Simulation summary

formula, symmetry, case, functional, cell volume per atom [Å3/atom], expt.
GeSiO4, P21, -, SevenNet-0 (machine-learned potential), 15.5, -
NbSiC2, Cm, -, DFT (LDA), 11.1, -
CdHgSSe, R3m, -1% uniaxial strain along [0001], DFT-r2SCAN, 27.4, -
Hf2NbCr2C5, R3m, spins alternating (10-10) planes, DFT-PBE, 10.7, -
ZrSe2, P42/nmc, -, vdW-DF-cx, 23.9, -
1T-SnSe2, P-3m1, -, DFT (LDA), 25.2, volume = 25.74 Å³/atom (diffraction)
Sn6C5Ge, P3m1, -, DFT (LDA), 16.8, -
Y2Sc3N5, C2/m, +1.5% uniaxial strain along [100], PET-OMAD-S (machine-learned potential), 12.6, -
NaAuRe2O8, I-4, -, DFT-PBEsol, 13.6, -
ZnAl2SiO6, P-3m1, -, MACE-MPA-0+D3(BJ) (machine-learned potential), 10.2, -
Sc3GaO6, R-3, -, DFT-PBE, 11.5, -
δ2-MoN, -, +2.25% biaxial strain in the (11-20) plane, PET-OMAD-S (machine-learned potential), 10.1, unstrained MoN (P63mc): volume = 10.01 Å³/atom (diffraction)